Within DFT-r2SCAN, orthorhombic KTlPb2I6 (space group #38) (m/n superlattice, m = 1, n = 1) is found to have a mean distance from K to its 8 nearest neighbours of 3.730 Å. Within PET-OMat-S (machine-learned potential), Ag2Cu2NiPdSn2 (space group Pm) (1 + 1 superlattice) is found to have an energy of formation of -0.06 eV/atom. Within PBE+D3(BJ), a freestanding sheet of InGaSeTe (remark: doubtful) is found to have an ionization energy of 4.88 eV. orthorhombic Si2N2O (space group #36) was studied in PBEsol0, where its computed band gap equals 7.05 eV. cubic Ag2O (space group #225) was studied in PBE+D3, where its volume equals 15.6 Å³/atom. In experiments on Ag2O (Pn-3m), the volume is 17.50 Å³/atom (diffraction). Within AM05, tetragonal Ti4CN (space group #119) is found to have a density of states within about 0.4 eV of the Fermi level of 0.578 states/eV per atom. Within SCAN, RbNbO3 (space group P4mm) (remark: doubtful) is found to have a hole mass (harmonic mean over directions) of 1.624 m_e. orthorhombic Mo2NiAg (space group #25) was studied in DFT-PBEsol, where its computed band gap equals 0.00 eV. tetragonal Zr2N (space group #136) was studied in DFT-PBE (remark: doubtful: it includes the strain energy of another functional's geometry), where its energy of formation equals -1.38 eV/atom. Within PET-MAD-S 1.6 (machine-learned potential), Ba2Ag2BiAs (space group P-3m1) (2 + 2 superlattice) is found to have a bulk modulus of 41 GPa. tetragonal Ba2TiRuO6 (space group #123) was studied in DFT-PBE, where its density equals 6.576 g/cm³, its mean distance to the nearest neighbour equals 2.174 Å, its lattice constant a equals 4.024 Å, its lattice constant c equals 8.103 Å and its mean distance from Ba to its 12 nearest neighbours equals 2.852 Å. tetragonal BaSrZr2O6 (space group #123) was studied in DFT-PBEsol (remark: doubtful), where its hole mass (harmonic mean over directions) equals 1.230 m_e. Within MACE-MPA-0 (machine-learned potential), tetragonal SrPd2AsSb (space group #107) is found to have an energy of formation of -0.76 eV/atom. A freestanding sheet of WSTe (bilayer, 180° twist, S on top of Te) was studied in DFT (LDA), where its computed smallest direct gap equals 0.532 eV. Within DFT-PBE, tetragonal LaNi2Ge2 (space group #139) is found to have a lattice constant a of 4.216 Å, a lattice constant c of 9.925 Å, a density of 7.561 g/cm³, a mean distance to the nearest neighbour of 2.570 Å and a mean distance from Ni to its 4 nearest neighbours of 2.398 Å. Measurements on LaNi2Ge2 (I4/mmm) find a = 4.187, c = 9.918 Å (CeAl2Ga2 type). Within DFT-HSE06, a freestanding sheet of MoSeTe (remark: doubtful) is found to have an electron affinity of 3.26 eV. Within DFT-r2SCAN, CdMg3Se4 (space group Cm) is found to have a volume of 26.9 Å³/atom. Within MACE-MPA-0 (machine-learned potential), monoclinic Ti2TaNbMo4 (space group #11) (m/n superlattice, m = 2, n = 2) is found to have a bulk modulus of 213 GPa. Within DFT-PBEsol, Bi2FeRuO6 (space group R3) (1 + 1 superlattice) is found to have a volume of 12.1 Å³/atom. Within DFT-PBE, SnGe3 (space group Pmn21) is found to have an energy of formation of 0.05 eV/atom. Within TPSS, orthorhombic Sc4AlInN6 (space group #47) (m/n superlattice, m = 1, n = 1) (remark: doubtful: it includes the strain energy of another functional's geometry) is found to have an energy of formation of -1.44 eV/atom. tetragonal Al2PAs (space group #115) was studied in DFT-PBEsol, where its volume equals 21.7 Å³/atom. orthorhombic GaAlP2 (space group #26) was studied in CHGNet 0.3.0 (machine-learned potential), where its volume equals 20.9 Å³/atom. A freestanding sheet of SnS2 was studied in DFT (LDA), where its computed band gap equals 1.40 eV. Within SevenNet-l3i5 (machine-learned potential), orthorhombic PtPdGe2 (space group #31) is found to have an energy of formation of -0.48 eV/atom. Within DFT-PBEsol, MnPtTeSe (space group Pma2) (2 + 2 superlattice) is found to have a net moment of 0.81 μB/atom. Within DFT (LDA), HfCrN2 (space group P-3m1) (remark: doubtful: it includes the strain energy of another functional's geometry) is found to have an energy of formation of -1.10 eV/atom. Within optB86b-vdW, a freestanding sheet of MoTe2 is found to have an ionization energy of 5.05 eV. Within DFT-r2SCAN, hexagonal Ti4AlInN2 (space group #187) (m/n superlattice, m = 1, n = 1) is found to have an energy of formation of -1.26 eV/atom. Within DFT-PBEsol, orthorhombic MgZnO2 (space group #26) is found to have a density of 4.261 g/cm³, a mean distance to the nearest neighbour of 1.968 Å, a lattice constant a of 3.273 Å, a lattice constant b of 5.613 Å, a lattice constant c of 5.164 Å and a mean distance from Mg to its 4 nearest neighbours of 1.970 Å. Within WC, rhombohedral TaMoW6 (space group #166) (m/n superlattice, m = 1, n = 1) is found to have a computed band gap of 0.00 eV. monoclinic HfSeTe (space group #12) was studied in AM05, where its density of states within about 0.4 eV of the Fermi level equals 0.199 states/eV per atom.